r2SCAN run on tetragonal HfRhCu2 (P4/mmm, tetragonal), neutral vacancy on the Hf sublattice (V_Hf) finished: change in total supercell magnetisation on introducing a vacancy = 0.00 μB
r2SCAN+rVV10 run on orthorhombic TaNi2TeSe (Pnma, orthorhombic) finished: volume = 18.5 Å³ per atom
r2SCAN run on monoclinic Co4RuAl (C2/m, monoclinic) finished: formation enthalpy = -0.10 eV per atom
derived from HSE06, and from the study of self-trapping (r2SCAN, with the carrier's self-interaction removed), with any spin-orbit correction run on monoclinic PbZrO4 (P2/c, monoclinic) finished: theoretical energy gap, corrected for any spin-orbit coupling, minus the depth of the self-trapped electron state below the CBM = 2.13 eV
a search for surface states (r2SCAN) run on stannite Ag2ZnSnS4, face: (1 0 2) finished: theoretical band gap at the surface = 0.62 eV
r2SCAN run on orthorhombic SrLuCuSe3 (Cmcm, orthorhombic) finished: volume = 23.8 Å³ per atom
r2SCAN run on orthorhombic PuCu6Ga6 (Immm, orthorhombic) finished: magnetic moment = 0.00 Bohr magnetons per atom
r2SCAN run on Hf2ZrNi4Si4 (Immm), interstitial F finished: F binding energy (one added atom) = 0.47 eV, V(host + one F atom) − V(host) = 10.6 Å^3, change in total magnetic moment of the cell on adding one F atom = 0.00 μB
r2SCAN+rVV10 run on orthorhombic Sr2SiSe4 (Ama2, orthorhombic), (0 1 0) surface plane finished: γ_surf = 0.57 J m-2
r2SCAN run on cubic NaPd3S4 (Pm-3n, cubic) finished: K0 = 102 GPa
the study of adsorption in the RPA (on RPBE's orbitals and structures) run on hexagonal Cu7As (P-6m2, hexagonal), (0001) surface plane, sites: 2 finished: RPA energy of CO bound to a single surface atom minus that at its lowest-energy other site = -0.07 eV
r2SCAN+rVV10 run on tetragonal Zr2Nb2Pt (I4/mmm, tetragonal), (1 1 0) surface plane finished: WF = 4.16 eV
r2SCAN run on rhombohedral Ni2PdSi4 (R-3m, rhombohedral), (10-14) surface plane, no spin finished: WF = 4.81 eV
PBE0 run on rhombohedral Sr24Ca7PdO32 (R3m, rhombohedral) finished: formation enthalpy = -2.72 eV per atom
r2SCAN+rVV10 run on tetragonal K3Ca2Cl7 (I4/mmm, tetragonal) finished: volume = 30.5 Å³ per atom
r2SCAN+D4 run on monoclinic BiTeSe (C2/m, monoclinic) finished: volume = 33.3 Å³ per atom
r2SCAN run on ZnGa36N36 (P3m1), no spin finished: density = 6.10 g/cc, cohesive energy per atom = 4.33 eV per atom
RPBE run on Rb3Pt4Tl4 (I-43m), (100) surface finished: γ_surf = 0.24 J m-2
r2SCAN run on rhombohedral Ba4BiO6 (R-3c, rhombohedral) (remark: the magnetic order is undecided) finished: maximum magnetic moment on an individual atom = 0.13 μB, saturation magnetisation μ_0M_s = 0.05 T
HSE06 run on trigonal InSiSe3 (P-31m, trigonal) finished: theoretical E_gap = 1.74 eV
r2SCAN run on monoclinic NbFe3Al2 (C2/m, monoclinic) finished: surface energy of the most stable facet and termination = 1.93 J m-2, WF of the most easily formed facet in its most stable termination = 4.27 eV
r2SCAN run on tetragonal Th8Pd30Zn2N (P4/mmm, tetragonal), no spin finished: density = 12.04 g/cc, cohesive energy per atom = 5.08 eV per atom, electronic DOS g(EF) = 0.24 per eV per atom
r2SCAN run on orthorhombic FeCo6Al5 (Cmmm, orthorhombic) finished: maximum magnetic moment on an individual atom = 3.03 μB, saturation magnetisation μ_0M_s = 0.00 T, absolute value of the spin polarization at EF = 0.00 %, energy of the lowest non-ferromagnetic order relative to the ferromagnetic state = -13 meV per magnetic atom
HSE06 with spin-orbit coupling where it matters, averaged at 300 K, over all directions run on alpha-BaCu2Se2 finished: average hole effective mass (HSE06) = 0.56 mₑ
HSE06 run on L-LiTa3O8 finished: formation enthalpy = -2.89 eV per atom
r2SCAN run on LuScRu2 (Fm-3m), (110) surface finished: γ_surf = 1.95 J m-2
HSE06 run on B-Nb2O5 (C2/c, monoclinic) finished: magnetic moment = 0.00 Bohr magnetons per atom
r2SCAN run on orthorhombic BaZn(CN2)2 (Pbca, orthorhombic) finished: volume = 15.3 Å³ per atom; vs experiment: volume = 15.29 Å³/atom (293 K, diffraction)
r2SCAN run on hexagonal Ga4Al4Zr32CN24 (P-6m2, hexagonal), no spin finished: formation enthalpy = -1.55 eV per atom
r2SCANh run on orthorhombic Cu3SbSe4 (Pmn2_1, orthorhombic) finished: formation enthalpy = -0.26 eV per atom; vs experiment: Cu3SbSe4 (I-42m): formation enthalpy = -178.6 kJ/mol (powder, 298 K, EMF)
r2SCAN run on monoclinic Pd8Al2Sb (C2/m, monoclinic) finished: density = 10.11 g/cc, formation energy with respect to competing phases = 27 meV atom⁻¹, cohesive energy per atom = 4.46 eV per atom, electronic DOS g(EF) = 0.37 per eV per atom
r2SCAN run on orthorhombic YTa2N4 (Cmcm, orthorhombic) finished: K0 = 268 GPa